r2SCAN-L predicts that Ge3Si (P-4m2, #115) has a V/N of 22 Å3/atom.
r2SCAN+D3(BJ) predicts that Mg2Zn2S3Te (Amm2, #38) (-2.4% [010] uniaxial strain) has a V/N of 23 Å3/atom.
rVV10 gives WNbS2TeSe (Pm) a V/N of 22 Å3/atom.
DFT (r2SCAN) predicts that Gd2BiO2 (I4/mmm, #139) (+2% biaxial strain parallel to (001)) has a V/N of 21 Å3/atom.
DFT (r2SCAN) gives Cs2RbGaF6 (R-3, #148) (remark: doubtful) a V/N of 19 Å3/atom.
DFT (PBEsol) gives Ba2SrCa7Cd2 (I4mm, #107) a V/N of 40 Å3/atom.
r2SCAN+rVV10 predicts that Nb3Co2Cu (P-3m1, #164) has a V/N of 14 Å3/atom.
PET-OMat-S+D3(BJ) (machine-learned potential) gives Sc2InN3 (I4/mmm, #139) (under an applied pressure of 20 GPa) a V/N of 11 Å3/atom.
SevenNet-0 (machine-learned potential) predicts that Rb3KBr4F4 (Amm2) has a V/N of 28 Å3/atom.
DFT (LDA) gives InScAl3N5 (R3m, #160) (+1.2% [0001] uniaxial strain) a V/N of 12 Å3/atom.
DFT (r2SCAN) predicts that LuTi2Ga4 (I4/mmm) has a V/N of 17 Å3/atom.
DFT (r2SCAN) predicts that CsGaS2-mC16 has a V/N of 32 Å3/atom. Experimentally, it has a volume of 30.83 Å³/atom (diffraction).
DFT (LDA) gives ZrIrAuZn (I-4m2, #119) a V/N of 16 Å3/atom.
DFT (r2SCAN) gives CsH (P63/mmc) a V/N of 32 Å3/atom. Experiment gives CsH (Fm-3m) a volume of 32.40 Å³/atom (diffraction).
rMS-RPBEl predicts that Ca2Au (Cmce, #64) (-1% [100] uniaxial strain) has a V/N of 36 Å3/atom.
DFT (PBEsol) predicts that Ga2PAs (Pmn2_1, #31) has a V/N of 21 Å3/atom.
optB88-vdW predicts that indium nitride (F-43m, #216) (+0.8% biaxial strain parallel to (001)) has a V/N of 16 Å3/atom. As measured, unstrained InN (P63mc) has a volume of 15.39 Å³/atom (diffraction).
CHGNet 0.3.0 (machine-learned potential) predicts that KRbAg2O4 (Amm2) (at 5 GPa) has a V/N of 17 Å3/atom.
PET-OMAD-S (machine-learned potential) predicts that In6PAs4Sb (Pmm2, #25) has a V/N of 29 Å3/atom.
TPSS predicts that LiSrP (P6_3/mmc, #194) has a V/N of 22 Å3/atom.
MS-B86bl predicts that Zr2AlN (R-3m, #166) has a V/N of 17 Å3/atom.
vdW-DF3-opt2 gives Ta3TeS (Cmcm, #63) a V/N of 21 Å3/atom.
optPBE-vdW gives Cs2PdH4 (P42/mnm) a V/N of 25 Å3/atom.
PET-OMAD-S (machine-learned potential) gives InGa3PAs3 (P3m1, #156) a V/N of 23 Å3/atom.
DFT (r2SCAN) gives Al6N5P (P31m, #157) a V/N of 12 Å3/atom.
MACE-MPA-0 (machine-learned potential) predicts that SrO3 (Aea2, #41) (remark: doubtful: it relaxed to a cell whose proportions differ from the given one's by over 8%) has a V/N of 15 Å3/atom.
hybrid DFT (HSE06) gives KIrS2 (P-3m1, #164) a V/N of 20 Å3/atom.
DFT (PBEsol) gives ScAlN2 (I4_1/amd, #141) a V/N of 10 Å3/atom.
hybrid DFT (HSE06) gives AuHg2AlS4 (I-42m, #121) a V/N of 23 Å3/atom.
DFT (PBEsol) gives Mg4Te3O (P-43m, #215) a V/N of 26 Å3/atom.
PET-OMat-S (machine-learned potential) predicts that MgZnO2 (P4/mmm, #123) has a V/N of 10 Å3/atom.
PBEsol+D3(BJ) gives LiSn (P2/m, #10) a V/N of 19 Å3/atom. Experiment gives it a volume of 20.53 Å³/atom (diffraction).